Simulation summary

compound; symmetry; experiment; method; remark; calculated band gap [eV]
K2Zn6O7; #58; -; HSE06; -; 2.54
spinel ZnGa2O4; Fd-3m; -; r²SCANh; -; 4.22
RbTbS2; R-3m; -; HSE06; 4f levels left out; 3.21
CaZnF4; #88; -; PBE0; -; 8.39
K5Te3; #87; -; HSE06; -; 0.89
NaZn4As3; #166; -; r²SCAN+rVV10; -; 0.35
Ti2VO5; #15; -; HSE06; -; 1.32
Ni5O4(AsO4)2; C2/m; -; r²SCAN; -; 0.00
K4MgMo3O12; #2; -; HSE06; -; 5.87
Gd2GaSbO7; #74; -; HSE06; -; 4.23
Y2O2(O2); #164; -; HSE06; -; 4.80
CsBe2(BO3)F2; #155; optical gap 8.23 eV (UV absorption edge); r²SCANh; -; 7.55
NdTeF; #129; -; HSE06; 4f levels left out; 1.14
CuPN2; #122; -; an optimally tuned hybrid with spin-orbit coupling; -; 3.81
Ba8O7; #225; -; optB86b-vdW; -; 0.00
ordered Hg0.5Cd0.25Zn0.25S; #121; -; HSE06; -; 1.40
AgZnInSe3; #20; -; HSE06; -; 1.25
Ca2HfO4; P42/ncm; -; HSE06; -; 5.37
NpRu6Al5; #12; -; r²SCAN; -; 0.00
Li3CuNb4O12; #1; -; DD-r²SCANH with spin-orbit coupling; -; 2.71
ordered Sc0.25Al0.75N; #38; -; GW (G0W0@r²SCAN); -; 4.59
Co2Si3; #194; -; r²SCAN; -; 0.00
Rh6Sn3B2Bi2; #189; -; r²SCAN; -; 0.00
Ca4BiBr5; #12; -; G0W0 with spin-orbit coupling; -; 2.50
CuNi3O4; #65; -; r²SCAN+U; -; 0.95
D03 TaW3; -; -; r²SCAN; -; 0.00
MgO; F-43m; MgO (rock salt, Fm-3m): band gap 7.7 eV; GW (G0W0@r²SCAN); -; 6.62
SrPd2Al; #59; -; r²SCAN; -; 0.00
Li5Ni2O2F5; I4/mmm; -; r²SCAN+U; -; 3.56
beta-As2Te3; #166; As2Te3 (monoclinic, C2/m): band gap 1.0 eV (0 K); HSE06; -; 0.52
Ag2W2O7; P-1; -; r²SCAN+rVV10; -; 1.72
hausmannite (Mn3O4); -; -; HSE06; -; 2.79